Simulation summary

Within rVV10, CO2 in Pbcn, no. 60 (3 GPa) is found to have a V/N of 12 Å^3/atom. Measurements on CO2 (Pa-3) at ambient pressure find a volume of 14.82 Å³/atom (150 K, diffraction). Within r2SCAN+D4, LiZnIn2 in R-3m, no. 166 is found to have a V/N of 20 Å^3/atom. Within DFT-PBEsol, PdAuAg2Bi6 in P2, no. 3 is found to have a V/N of 26 Å^3/atom. Within PET-OMat-S (machine-learned potential), LaPd3Ge in Imma, no. 74 is found to have a V/N of 20 Å^3/atom.